Computed values

TPSS run on Ag4CuInSn2 (#6), under biaxial strain of -3% in the (010) plane finished: electronic density of states near the Fermi level (within about 0.2 eV) = 0.317 states/eV per atom
LDA run on Pb2MgSeTe2 (P3m1), at 3 GPa finished: G_VRH = 29.03 GPa, Young's modulus (Voigt–Reuss–Hill average) = 75.86 GPa, C11 = 98.15 GPa, C12 = 39.09 GPa, C13 = 56.16 GPa, C33 = 90.80 GPa
GW (G₀W₀@PBE) run on CdTe finished: calculated minimum vertical band gap = 1.458 eV; vs measured: band gap = 1.49 eV (zincblende, 298 K, direct)
rev-vdW-DF2 run on BN (#187) finished: unit-cell edge length a = 2.513 Å, length of lattice vector c = 6.497 Å, density ρ = 2.319 g cm⁻³, mean NN distance = 1.451 Å; vs measured: a = 2.504, c = 6.661 Å (α, hexagonal); BN (cubic, F-43m): density = 3400 kg/m³
PET-OMat-S (machine-learned potential) run on ThRu2Ga2 (#139) finished: lowest zone-centre optic mode frequency (negative when imaginary) = 73.63 1/cm
PBE run on omega-Nb finished: average volume per atom = 18.5 Å³ per atom; vs measured: Nb (Im-3m): volume = 17.98 Å³/atom (diffraction)
LDA run on ZrMo2TiSi4 (#25) finished: ΔE_f = -0.40 eV/atom
PET-MAD-S 1.6 (machine-learned potential) run on In2Ga3N2As3 (#44), under uniaxial strain of -1% in the [100] direction finished: E_strain = 0.724 meV per atom, uniaxial normal stress (compression negative) = -1.198 GPa